Computed values

Calculations on HfZrO4 (space group No. 166) with DFT (r2SCAN) yield a density of 8.541 g/cm³, a mean distance to the nearest neighbour of 2.183 Å, a lattice constant a of 3.580 Å, a lattice constant c of 17.54 Å and a mean distance from the Zr site to its 8 nearest neighbours of 2.201 Å.

With DFT (PBEsol), we obtain for TaIrO4 (space group No. 31) a density of 10.81 g/cm³, a mean distance to the nearest neighbour of 1.966 Å, a lattice constant a of 3.093 Å, a lattice constant b of 9.292 Å, a lattice constant c of 4.671 Å and a mean distance from the Ir site to its 6 nearest neighbours of 2.006 Å.

With DFT (PBEsol), we obtain for InBNSb (space group No. 156) a density of 6.352 g/cm³, a mean distance to the nearest neighbour of 1.891 Å, a lattice constant a of 3.593 Å, a lattice constant c of 6.110 Å and a mean distance from the B site to its first shell of neighbours of 1.526 Å.

With DFT (PBEsol), we obtain for cubic perovskite CsCdCl3 a density of 4.125 g/cm³, a mean distance to the nearest neighbour of 2.822 Å, a lattice constant a of 5.212 Å and a mean distance from the Cd site to its 3 nearest neighbours of 2.606 Å. Experimentally, it has a = 5.2 Å (diffraction). Experimentally, CsCdCl3 (P63/mmc) has a density of 3.96 g/cm³ (single crystal, measured density).

With DFT (PBEsol), we obtain for ScPtNiSi2 (space group No. 107) a density of 7.872 g/cm³, a mean distance to the nearest neighbour of 2.419 Å, a lattice constant a of 3.798 Å, a lattice constant c of 10.38 Å and a mean distance from the Sc site to its 18 nearest neighbours of 3.169 Å.

Calculations on CuAu-ordered InGaSb2 with DFT (PBEsol) yield a density of 5.633 g/cm³, a mean distance to the nearest neighbour of 2.706 Å, a lattice constant a of 4.463 Å, a lattice constant c of 6.334 Å and a mean distance from the Sb site to its 4 nearest neighbours of 2.738 Å.

Calculations on GeSn5N8 (space group No. 82) with DFT (LDA) yield a density of 6.717 g/cm³, a mean distance to the nearest neighbour of 1.962 Å, a lattice constant a of 7.327 Å, a lattice constant c of 7.167 Å and a mean distance from the Sn site to its 4 nearest neighbours of 2.036 Å.

With DFT (PBEsol), we obtain for Mg3Cd5O8 (space group No. 6) a density of 5.463 g/cm³, a mean distance to the nearest neighbour of 2.067 Å, a lattice constant a of 8.210 Å, a lattice constant b of 3.451 Å, a lattice constant c of 8.216 Å and a β of the conventional cell of 94.93 °.

With DFT (PBE), we obtain for CuBiS2 (space group No. 160) a density of 5.797 g/cm³, a mean distance to the nearest neighbour of 2.445 Å, a lattice constant a of 3.995 Å, a lattice constant c of 20.93 Å and a mean distance from the S site to its first shell of neighbours of 2.530 Å. Experiment gives CuBiS2 (emplectite, Pnma) a density of 6.38 g/cm³ (298 K, specific gravity).

Calculations on CaPdCoP2 (space group I-4m2) with DFT (PBE) yield a density of 5.696 g/cm³, a mean distance to the nearest neighbour of 2.469 Å, a lattice constant a of 4.010 Å, a lattice constant c of 9.698 Å and a mean distance from the P site to its 5 nearest neighbours of 2.361 Å.

Calculations on Lu2Ni2In (space group No. 127) with DFT (PBE) yield a density of 10.11 g/cm³, a mean distance to the nearest neighbour of 2.707 Å, a lattice constant a of 7.376 Å, a lattice constant c of 3.514 Å and a mean distance from the Lu site to its 6 nearest neighbours of 2.803 Å.

With DFT (r2SCAN), we obtain for HfGeSi2O8 (space group No. 5) a density of 3.657 g/cm³, a mean distance to the nearest neighbour of 1.656 Å, a lattice constant a of 7.382 Å, a lattice constant b of 7.348 Å, a lattice constant c of 7.289 Å and a β of the conventional cell of 90.97 °.